Simulation summary

According to HISS, a (10-10)-oriented rhombohedral Ga2IrBa surface (R-3m, no. 166) (12.3 Å slab) (remark: doubtful: it includes the strain energy of another functional's geometry) has a surface formation energy of 1.15 J/m².
According to PBEsol, a Vac_Pt^0 center (site 3 of 5) in tetragonal Zn3AgPt12 (P4/mmm, no. 123) (32-atom cell, chemical potentials of the pure elements) has a ΔE_f of 1.47 eV.
According to PBEsol, an In_Mg center in rhombohedral Zn4Y3Mg (R-3m, no. 166) (substituted fraction x = 1/4) has a density of states within about 0.4 eV of the Fermi energy of 0.615 states/eV per atom.
According to PBEsol, tetragonal ScSr2O3Cl (P4/nmm, no. 129) has a lowest zone-centre optic mode frequency (negative when imaginary) of 50.24 cm^-1, an average high-frequency dielectric constant of 3.923, a directionally averaged long-wavelength refractive index of 1.981 and an optical anisotropy Δn (n_e − n_o) of -0.011.
At the HISS level, tetragonal In2PdZr (P4/mmm, no. 123) shows a density of states within about 0.2 eV of the Fermi energy of 0.317 states/eV per atom and a Fermi-surface average of v_F of 7.737 10⁵ m/s.
At the r²SCAN level, Co substituting for Ni in V7Ni (Im-3m) (1 in 4) shows a unit cell dimension a of 5.887 Å, an average nearest-neighbor distance at the 8-coordinate dopant site of 2.519 Å and a ΔV_atom/V_atom of -0.179 %.
At the r²SCAN level, a Ga_Zn center in rhombohedral InZnAsSe (R3m, no. 160) (substituted fraction x = 1/7) shows a substitution energy E_sub of 1.23 eV.
According to HSE06, a Sn_Al center (site 2 of 4) in tetragonal Al4Cu3Ti7 (P4mm, no. 99) (with 25% tin) has a density of states within about 0.4 eV of the Fermi energy of 0.704 states/eV per atom.
At the r²SCAN level, a (010)-oriented orthorhombic MoZrGe surface (Pnma, no. 62) (5.3 Å slab) shows a calculated band gap of 0.00 eV.
According to LDA, orthorhombic BiSeI (bismuth selenoiodide) (Pnma, no. 62) has a calculated band gap of 1.40 eV. In experiments on BiSeI (Pnma), the band gap is 1.29 eV (powder, diffuse reflectance).
According to HSE06, orthorhombic GaCu2CaGe (Imm2, no. 44) has a density of states within about 0.2 eV of the Fermi energy of 0.310 states/eV per atom.
According to DSH, Zn substituting for Cd in CsCdBr3 (P63/mmc) (1 in 12) has a calculated widest gap in the density of states around E_F of 5.848 eV and a calculated gap between the highest occupied and lowest unoccupied levels of 5.848 eV. Measurements on undoped CsCdBr3 (P63/mmc) find an optical gap of 4.1 eV (experimental value quoted from earlier work).
According to HSE06+D3(BJ), a sheet of Nb2WS4Se2 (Cm) (2 layers) has a density of states within about 0.2 eV of the Fermi energy of 0.492 states/eV per atom.
At the HSE06 level, the (100) face of monoclinic CaAlSiN3 (CASN) (P21, no. 4) (9.8 Å slab) shows an IP of 4.37 eV.
According to HSE06, a Ca_Na center in trigonal RhLiNa2H6 (P-3m1, no. 164) (substituted fraction x = 1/6) has a calculated widest gap in the density of states around E_F of 3.717 eV and a calculated gap between the highest occupied and lowest unoccupied levels of 0.000 eV.
According to r2SCAN+rVV10, a (10-11)-oriented rhombohedral NiFe4 surface (R-3m, no. 166) (6.3 Å slab) has an E_vac − E_F of 4.36 eV.